Computed values

When NiAl (Pm-3m) is measured, the volume is 11.96 Å³/atom (diffraction). We ran PET-OMat-S (machine-learned potential) on hexagonal nickel monoaluminide (P-6m2) and found that its mean atomic volume is 13 Å³ per atom.

In the lab, TlBiS2 (R-3m) shows a volume of 26.59 Å³/atom (295 K, diffraction). We ran DFT-PBEsol on TlBiS2 (R-3m) and found that its mean atomic volume is 26 Å³ per atom.

We ran DFT-PBEsol on cubic Bi3La4Sb (Pm-3m) and found that its mean atomic volume is 35 Å³ per atom.

As measured, CdK4As2 (R-3m) has a volume of 38.42 Å³/atom (diffraction). We ran LAK on rhombohedral CdK4As2 (R-3m) and found that its mean atomic volume is 39 Å³ per atom.

As measured, unstrained W (Im-3m) has a volume of 15.85 Å³/atom (diffraction). We ran DFT-PBEsol on wolfram (-2% biaxial strain parallel to (111)) and found that its mean atomic volume is 15 Å³ per atom.

Measurements on Pt (Fm-3m) find a volume of 15.09 Å³/atom (diffraction). We ran GFN1-xTB (tight binding) on platinum and found that its mean atomic volume is 17 Å³ per atom.

In experiments on unstrained GaSrSiH (P3m1), the volume is 19.00 Å³/atom (diffraction). We ran r2SCAN+D3(BJ) on trigonal GaSrSiH (P3m1) (-2% biaxial strain parallel to (0001)) and found that its mean atomic volume is 18 Å³ per atom.

Experimentally, unstrained Li2Te (Fm-3m) has a volume of 22.93 Å³/atom (diffraction). We ran PBE+D3 on antifluorite dilithium telluride (uniaxially strained by +2.4% along [111]) (remark: doubtful) and found that its mean atomic volume is 17 Å³ per atom.

We ran GFN1-xTB (tight binding) on orthorhombic Ti3ZrO8 (C222) and found that its mean atomic volume is 11 Å³ per atom.

Experimentally, HfB2 (P6/mmm) has a volume of 9.90 Å³/atom (diffraction). We ran DFT-PBEsol on AlB2-type hafnium diboride (P6/mmm) and found that its mean atomic volume is 10 Å³ per atom.

When CaC2 (P-1) is measured, the volume is 16.32 Å³/atom (diffraction). We ran PBEsol+D3 on calcium dicarbide-I and found that its mean atomic volume is 15 Å³ per atom.

In the lab, Pd (Fm-3m) shows a volume of 14.71 Å³/atom (diffraction). We ran DFT-PBE on palladium and found that its mean atomic volume is 15 Å³ per atom.

In the lab, Ga3Sc (Pm-3m) shows a volume of 17.17 Å³/atom (diffraction). When L12 Ga3Sc (Pm-3m) is calculated with optB88-vdW, the mean atomic volume is 18 Å³ per atom.

When tetragonal Al4AsBi3 (P-4m2) is calculated with PET-MAD-S 1.6 (machine-learned potential), the mean atomic volume is 30 Å³ per atom.

When tetragonal RhRu (P4/mmm) is calculated with SCAN, the mean atomic volume is 13 Å³ per atom.

We ran DFT-PBEsol on L11 PtCu (R-3m) (+1.5% uniaxial strain along [0001]) and found that its mean atomic volume is 13 Å³ per atom.

When tetragonal Ga2PSb (I-42d) is calculated with DFT (LDA), the mean atomic volume is 23 Å³ per atom.

When hexagonal MoTiN2 (P6_3/mmc) is calculated with PET-OMat-S (machine-learned potential), the mean atomic volume is 10 Å³ per atom.

We ran DFT-PBEsol on tetragonal AgNiMg2Sb2 (P-4m2) and found that its mean atomic volume is 20 Å³ per atom.

When rhombohedral strontium nitride hydride (R-3m) is calculated with vdW-DF2, the mean atomic volume is 21 Å³ per atom.

As measured, PtIn2 (Fm-3m) has a volume of 21.37 Å³/atom (diffraction). When PtIn2 (Fm-3m) is calculated with DFT (LDA), the mean atomic volume is 21 Å³ per atom.

We ran DFT-PBEsol on tetragonal TiSiC2 (P-4m2) (-2.4% biaxial strain parallel to (110)) and found that its mean atomic volume is 11 Å³ per atom.

Experiment gives ZrNi2Si2 (I4/mmm) a volume of 13.61 Å³/atom (diffraction). We ran DFT-PBEsol on ZrNi2Si2 (I4/mmm) and found that its mean atomic volume is 13 Å³ per atom.

When trigonal AlSc2N3 (P-3m1) is calculated with revTPSS, the mean atomic volume is 10 Å³ per atom.

We ran DFT-PBEsol on tetragonal Al2NiRh (P4/mmm) and found that its mean atomic volume is 12 Å³ per atom.

Measurements on CdLa (Pm-3m) at ambient pressure find a volume of 29.89 Å³/atom (diffraction). We ran DFT-PBEsol on B2 CdLa (pressure: 3 GPa) and found that its mean atomic volume is 27 Å³ per atom.

We ran DFT-PBEsol on tetragonal GaBP2 (P-4m2) (pressure: 3 GPa) and found that its mean atomic volume is 15 Å³ per atom.

Experiment gives MoB2 (P6/mmm) at ambient pressure a volume of 8.36 Å³/atom (diffraction). When AlB2-type molybdenum diboride (pressure: 16 GPa) is calculated with DFT-r2SCAN, the mean atomic volume is 8 Å³ per atom.

We ran RPBE on TiNbN (P3m1) and found that its mean atomic volume is 13 Å³ per atom.

Experiment gives Au (Fm-3m) at ambient pressure a volume of 16.88 Å³/atom (293 K, diffraction). We ran EAM (force field) on gold (pressure: 8 GPa) and found that its mean atomic volume is 16 Å³ per atom.

We ran DFT-PBEsol on rhombohedral Pb2STe (R-3m) and found that its mean atomic volume is 29 Å³ per atom.

When rhombohedral AlGaN2 (R3m) is calculated with DFT-PBEsol, the mean atomic volume is 11 Å³ per atom.